* HgMn3Te4 (space group P-4m2): r2SCAN+rVV10 theoretical VBM–CBM gap 1.64 eV
* Nb3Ga2 (space group P4/mbm): r2SCAN volume per atom 16.7 Å³ per atom; vs expt.: volume = 16.77 Å³/atom (diffraction)
* InNbCo2 (space group Fm-3m, #225): r2SCAN ρ 9.34 g/cm^3, energy relative to the most stable decomposition products -48 meV per atom, cohesive energy per atom 4.70 eV/atom, density of states at the Fermi energy 0.21 per eV per atom
* AgGeSiTe4 (space group P2/c, #13): r2SCAN+rVV10 formation energy per atom -0.06 eV/atom
* Ga6AlAs7 (space group R3): r2SCAN magnetic moment 0.00 μB/atom
* chalcopyrite FeCuS2, (103) surface: r2SCAN surface energy σ 0.79 J/m2
* Au7Pd4Y (space group P-1, #2): r2SCAN ρ 15.19 g/cm^3, energy relative to the most stable decomposition products 33 meV per atom, cohesive energy per atom 4.04 eV/atom, density of states at the Fermi energy 0.32 per eV per atom
* BiCu (space group P3, #143): LDA formation energy per atom 0.10 eV/atom
* Sr3WP4 (space group P21/c): r2SCAN volume per atom 27.8 Å³ per atom
* MoTa4C4 (space group P4/nmm, #129): r2SCAN magnetic moment 0.00 μB/atom
* Co2ThSi2 (space group I4/mmm, #139): PBEsol volume per atom 15.2 Å³ per atom
* MnFe2P3 (space group Pnma), (010) surface: r2SCAN surface energy σ 1.64 J/m2